Calculated properties

DFT-PBE predicts that trigonal CaAl₂Si₂ (P-3m1) (+3% (0001) biaxial strain, out-of-plane dimension fixed) has a softest optical mode frequency at q = 0 (negative if unstable) of 101.9 cm-1. DFT-PBE predicts that Sc2InN3 (Immm) (-3% uniaxial strain along [010]) has a volume of 12 Å3/atom. GFN1-xTB (tight binding) predicts that SC16 gallium monoarsenide (Pa-3) (under 6 GPa pressure) has a volume of 20 Å3/atom. Measurements on GaAs (F-43m) at ambient pressure find a volume of 22.59 Å³/atom (diffraction). rSCAN gives monoclinic ordered Ta₀.₅Nb₀.₅Al₃ (C2/m) an electronic DOS in a window of about ±0.2 eV centered on the Fermi energy of 0.117 states/eV per atom. GFN1-xTB (tight binding) gives rhombohedral ordered Sn₀.₂Ge₀.₈ (R3m) a Hill shear modulus of 26.92 GPa, a modulus of elasticity (Hill average) of 71.10 GPa, a νH of 0.321, a calculated Vickers hardness (empirical relation) of 4.065 GPa, a polycrystalline P-wave velocity of 4.404 km/s and a speed of sound (shear waves, polycrystal) of 2.263 km/s. DFT-PBEsol predicts that trigonal Al₂NP (P3m1) has a volume of 15 Å3/atom. DFT-PBEsol predicts that orthorhombic RuCoPtNi (Pmmm) (in the unit cell of FeCoPtNi) (remark: doubtful) has a net spin moment of 0.6 μ_B/atom. MACE-MPA-0 (machine-learned potential) predicts that trigonal Hf₄Al₂CO (P-3m1) has a volume of 16 Å3/atom. DFT (LDA) predicts that rhombohedral cadmium tin diphosphide (R3m) ([1-100] axis strained uniaxially by -1.6%) has a computed E_gap of 0.0 eV. Experiment gives unstrained CdSnP2 (chalcopyrite, I-42d) a band gap of 1.17 eV (298 K, direct). DFT-PBE gives tetragonal ordered Hf₀.₅Zr₀.₅Se₂ (P-4m2) a volume of 24 Å3/atom. revPBE+D3(BJ) gives rhombohedral AgBiSe2 (R-3m) (remark: doubtful: the gap is so narrow that the bands may be crossed or inverted) a computed E_gap of 0.1 eV. Measurements on AgBiSe2 (P-3m1) find a band gap of 0.6 eV (at an unstated temperature). DFT (LDA) gives Pb3Ge8C (Pm) (on the lattice of Sn3Ge8C) an electronic DOS in a window of about ±0.4 eV centered on the Fermi energy of 0.228 states/eV per atom.